DFT results

MnNi₂Al₃, film, in (110) orientation,, about 8 Å thick, with zinc in place of the outermost aluminum by r2SCAN meta-GGA -> net spin moment 0.64 μB/atom
CaFAt, Na substituting for Ca in a sheet, 1 in 8 by r2SCAN meta-GGA (remark: doubtful: the moment doesn't fit the electron count, so bands are partly filled on this k-mesh) -> net μ_spin per cell 0.635 μ_B, highest spin moment of any atom 0.111 μ_B
CdHg₂S₃ (Cmc2₁), (100) slab, 18.6 Å thick layer by DFT (PBEsol) -> surface energy per unit area 0.22 J/m^2
Ca₃PdGa₃Ge₂ (P31m) by mBEEF -> electronic DOS in a window of about ±0.4 eV centered on the Fermi energy 0.313 states/eV per atom
SrMnCr₂O₈ (P-3), substitutional W impurity at the Cr site, substitution level 1/6 by HSE06 hybrid DFT (remark: not the ground state) -> theoretical widest band gap in the vicinity of the Fermi level 2.371 eV, theoretical occupied-unoccupied gap 2.371 eV, net μ_spin per cell 15 μ_B, highest spin moment of any atom 4.235 μ_B
Rb₄CuSi₂O₇ (P-1), neutral O monovacancy (site 4 of 4), 28-atom host supercell, chemical potentials taken from the elemental phases by r2SCAN meta-GGA -> energy of formation 5.01 eV
Sc₇Co₂S₂ (Imm2) by PET-OMat-S (machine-learned potential) -> average volume per atom 18.6 Å3/atom
PrMnSi (P4/nmm) by r2SCAN meta-GGA -> net spin moment 2.27 μB/atom
FePt₄Pd (P4/mmm), (110) slab, 7.7 Å thick layer by MACE-MPA-0 (machine-learned potential) -> surface energy per unit area 2.03 J/m^2
CaRuZn (C2/m), substitutional Mg impurity at the Ca site, substitution level 1/12 by DFT (PBEsol) -> substitution energy E_sub 0.16 eV
VRuMo₂O₁₀ (P4), neutral O monovacancy (next to 1 V), 28-atom host supercell, chemical potentials taken from the elemental phases by r2SCAN meta-GGA -> energy of formation 3.05 eV
MgHf4Zr5 (P4/mmm), neutral N interstitial, 40-atom cell, from the pure elements by SG4 (remark: doubtful: it includes the strain energy of another functional's geometry) -> energy of formation -4.09 eV
hexagonal Y₂O₃ (P-3m1), (10-11) slab, 16.6 Å thick layer by SevenNet-l3i5 (machine-learned potential) -> surface energy per unit area 1.50 J/m^2; vs expt.: Y2O3 (cubic, Ia-3): mean surface energy 1.66 J/m² (surface enthalpy)
Pt₆NbAl₈ (Cm), two dopants in close proximity by r2SCAN meta-GGA -> electronic DOS in a window of about ±0.4 eV centered on the Fermi energy 0.315 states/eV per atom, pair interaction energy (negative = attractive) -0.639 eV
hcp Au by OFR2 -> average volume per atom 17.2 Å3/atom; vs expt.: volume 17.77 Å³/atom (diffraction)
Zr₂Mo₃Si₄ (P2₁/c), neutral Si monovacancy (next to 5 Mo, 1 Si and 3 Zr), 36 atoms/cell by HSE06 hybrid DFT -> electronic DOS in a window of about ±0.4 eV centered on the Fermi energy 0.435 states/eV per atom